Computed values

According to SevenNet-l3i5 (machine-learned potential), HgInCl [F-43m] has a V/N of 34.7 A^3/atom. According to DFT-r2SCAN, TaNbTi [Imma] has a V/N of 17.7 A^3/atom. According to LAK, nickel disilicide (NiSi₂) [Fm-3m] has a V/N of 13.3 A^3/atom. In experiments on NiSi2 (Fm-3m), the volume is 13.17 Å³/atom (diffraction). At the DFT-HSE06 level, the magnesium mercury zinc sulfide MgHg₂Zn₂S₅ [Imm2] shows a V/N of 22.8 A^3/atom. According to HSE12s, the potassium lithium iridium chloride K₂LiIrCl₆ [I4/m] has a V/N of 23.6 A^3/atom. According to DFT-r2SCAN, BeCuAgGeTe₄ [I-4] has a V/N of 27.3 A^3/atom. At the HISS level, the V-Mn-Al compound VMnAl₂ [F-43m] (under uniaxial strain of -1% in the [110] direction) shows a V/N of 12.4 A^3/atom. According to rMS-RPBEl, the yttrium scandium nitride Y₂ScN₂ [Cm] has a V/N of 17.3 A^3/atom. At the SCAN level, Ti₃NbC₂N₂ [P4mm] shows a V/N of 10.1 A^3/atom. According to DFT-r2SCAN, AlIn₂GaPSb₃ [Pm] has a V/N of 29.8 A^3/atom. At the r²SCAN+rVV10+SOC level, the iron gallium silicide FeGa₂Si [P6₃/mmc] shows a V/N of 13.3 A^3/atom. According to MS0, the yttrium iridium gold carbide Y₂IrAuC [P4/mmm] has a V/N of 19.1 A^3/atom. At the DFT (LDA) level, KAsF6 [R-3] (+1.5% uniaxial strain along [0001]) shows a V/N of 12.4 A^3/atom. In the lab, unstrained KAsF6 (R-3) shows a volume of 14.17 Å³/atom (291 K, diffraction). At the PET-OMat-S (machine-learned potential) level, stannite copper manganese tin sulfide (biaxially strained by +1% in the (110) plane) shows a V/N of 20.8 A^3/atom. At the GFN1-xTB (tight binding) level, MoSi₃C₄ [Cm] shows a V/N of 12.0 A^3/atom. At the rSCAN level, HfTiZn2 [Fm-3m] shows a V/N of 16.4 A^3/atom.